Calculated properties

compound  symmetry  case  theory  remark  result  observed
Ti3PtN  Pm-3m  -  hybrid DFT (HSE06)  -  E_form -1.4 eV per atom  -
Al2NbPt  P4/mmm  -1.5% uniaxial deformation along [001]  DFT (r2SCAN)  -  average transverse strain 0.819 %  -
HfPdZn4  P4/mmm  -  PET-MAD-S 1.6 (machine-learned potential)  -  C44 71.40 GPa; VRH Poisson's ratio 0.333  -
BiSe2Ti  P-6m2  -  hybrid DFT (HSE06)  -  incompressibility 60 GPa  -
HgMg5O6  P2/m  -  optB88-vdW  -  cell volume per atom 11 Å³ per atom  -
LaRu2ScSn2  P4mm  -  DFT (r2SCAN)  -  density 7.374 g/cm3; mean NN distance 2.776 Å; unit-cell edge length a 4.504 Å; c 6.920 Å; ⟨d_NN⟩ (Sc site, 10-fold coordination) 3.078 Å  -
GaSeZr  P4/nmm  -  SevenNet-0 (machine-learned potential)  -  frequency of the lowest Γ-point optical mode (negative values denote imaginary frequencies) 67.09 cm^-1  -
AsGaIn4Sb4  Imm2  -  PET-OMat-S (machine-learned potential)  -  cell volume per atom 34 Å³ per atom  -
BaCdMg  P-6m2  using the BaMgAg cell parameters  hybrid DFT (HSE06)  -  calculated electronic band gap 0.0 eV  -
HgPb5S6  P-3m1  -  DFT (PBEsol)  -  calculated electronic band gap 0.4 eV  -
PdRhSc2  P4/mmm  -  hybrid DFT (HSE06)  -  Debye temperature from elastic constants 339.4 K  -
MgTiZn  P4/nmm  using the MgHfZn cell parameters  DFT (PBEsol)  -  bulk resistivity × MFP, c direction 31.08 10⁻¹⁶ Ω m²  -
CoTa2  I4/mcm  (001)-plane biaxial strain: -1%  EAM (force field)  -  cell volume per atom 16 Å³ per atom  unstrained CoTa2 (I4/mcm): volume = 15.49 Å³/atom (diffraction)
Al2NP  P3m1  under 4.5 GPa pressure  DFT (PBEsol)  -  cell volume per atom 14 Å³ per atom  -
ordered LuTe0.5S0.5  R3m  -  PET-MAD-S 1.6 (machine-learned potential)  -  polycrystalline shear modulus in the Voigt-Reuss-Hill approximation 51.31 GPa; isotropic Young's modulus in the Voigt–Reuss–Hill (VRH) scheme 127.7 GPa; C11 136.1 GPa; C12 41.98 GPa; C13 62.47 GPa; C33 150.2 GPa  -
Rb4HgSb2  R-3m  -  DFT (PBEsol)  without LO-TO splitting  maximum zone-center phonon frequency (no LO-TO splitting) 187 cm^-1  -